Simulation summary

diniobium carbide (Nb2C) (P-3m1), Ru substitutional on Nb (Ru_Nb), substitution level 1/18
functional: r²SCAN
density of states within about 0.4 eV of the Fermi energy: 0.440 states/eV per atom

strontium copper oxide (SrCu2O3) (Cmmm), Ag substitutional on Cu (Ag_Cu), substitution level 1/12
functional: GGA-PBEsol
density of states within about 0.4 eV of the Fermi energy: 0.307 states/eV per atom

Mo3NbS4Se4 (Cm), two-dimensional crystal, thickness 1 layer
functional: r²SCAN
remark: doubtful: it includes the strain energy of another functional's geometry
formation energy: -0.91 eV atom⁻¹

Al3Ga2P4As (Imm2)
functional: r²SCAN
remark: doubtful
electron effective mass m*: 0.37 mₑ

SnO (Pmn21)
functional: r2SCAN+rVV10
mean atomic volume: 18.9 Å³/atom
measured: SnO (P4/nmm): volume 17.46 Å³/atom (diffraction)

TiTaW2 (F-43m)
functional: HSE
computed VBM–CBM gap: 0.00 eV

A15 Nb3Si, Cr substitutional on Si (Cr_Si), substitution level 1/8
functional: HSE
density of states within about 0.4 eV of the Fermi energy: 0.768 states/eV per atom

scandium cobalt phosphide (ScCoP) (Pnma), neutral vacant Sc site (Va_Sc), 24-atom host supercell
functional: HSE
density of states within about 0.4 eV of the Fermi energy: 0.439 states/eV per atom

InGa5BAs7 (R3m)
functional: r²SCAN
computed HOMO-LUMO gap: 0.000 eV

Y-Pd-In compound Y3Pd12In (P4/mmm)
functional: BEEF-vdW
density of states within about 0.4 eV of the Fermi energy: 0.579 states/eV per atom

hafnium rhodium silicide (HfRhSi) (Pnma), (001) slab, 11.1 Å thick film
functional: DFT-LDA
work function: 3.68 eV

Tl2BeSiTe4, (100) surface slab, ~8 Å thick, indexed on the ordered crystal's axes, outermost Te replaced by Se
functional: GGA-PBEsol
IP: 5.65 eV

Heusler GaCo2Fe
functional: OFR2
density of states within about 0.4 eV of the Fermi energy: 0.367 states/eV per atom
degree of spin polarisation around E_F: 22.61 %
largest atomic spin magnetic moment: 2.778 Bohr magnetons

manganese aluminum silicide (Mn4Al13Si4) (I-4m2), Fe substitutional on Mn (Fe_Mn), substitution level 1/8
functional: r²SCAN
remark: doubtful
density of states within about 0.4 eV of the Fermi energy: 0.368 states/eV per atom
degree of spin polarisation around E_F: 10.11 %

nickel tin antimonide (NiSnSb) (Pmn21)
functional: GGA-PBEsol
min. optical phonon freq. at Γ (imag. as negative): 80.49 cm⁻¹

YNbSn (P4/nmm)
functional: GGA-PBEsol
remark: doubtful: the cell is unstable against strain in DFT
single-crystal elastic constant C11: 96.97 GPa
single-crystal elastic constant C12: 126.2 GPa
single-crystal elastic constant C13: 66.91 GPa
single-crystal elastic constant C33: 176.5 GPa
single-crystal elastic constant C44: 50.25 GPa